## CaAl (space group Cmcm, No. 63)
DFT-r2SCAN results
theoretical electronic band gap: 0.00 eV

## thallium(III) oxychloride (TlOCl) (space group Pmmn, No. 59), start: r²SCAN
GW (G0W0 from r2SCAN) results
theoretical electronic band gap: 1.61 eV

## SrBe2As2 (space group P-3m1)
DFT-HSE06 results
theoretical electronic band gap: 1.13 eV

## half-Heusler TiIrSb (space group F-43m)
DFT-r2SCAN results
theoretical electronic band gap: 1.07 eV
expt.: optical gap = 2.4 eV (diffuse reflectance)

## Co3MnO4 (space group I4/mmm, No. 139)
r2SCAN+U results
theoretical electronic band gap: 1.98 eV

## CsBr2F (space group P2/m, No. 10)
DFT-r2SCAN results
theoretical electronic band gap: 2.56 eV

## TbAgSe2 (space group P212121)
DFT-HSE06 results
remark: 4f levels left out
theoretical electronic band gap: 2.00 eV

## ZrCu2Hg (space group Fm-3m)
DFT-r2SCAN results
theoretical electronic band gap: 0.00 eV

## Hf3SiO8 (space group Cm, No. 8)
DD-r2SCANH with spin-orbit coupling results
theoretical electronic band gap: 7.21 eV

## phosphorus(III) iodide (PI3) (space group P6_3cm, No. 185), start: r²SCAN
GW (G0W0 from r2SCAN) results
theoretical electronic band gap: 3.28 eV

## ordered GaBr1.5Cl0.5 (space group Cm, No. 8)
DFT-HSE06 results
theoretical electronic band gap: 3.61 eV

## LiMg4Sb3 (space group R-3m, No. 166)
DFT-HSE06 results
theoretical electronic band gap: 0.83 eV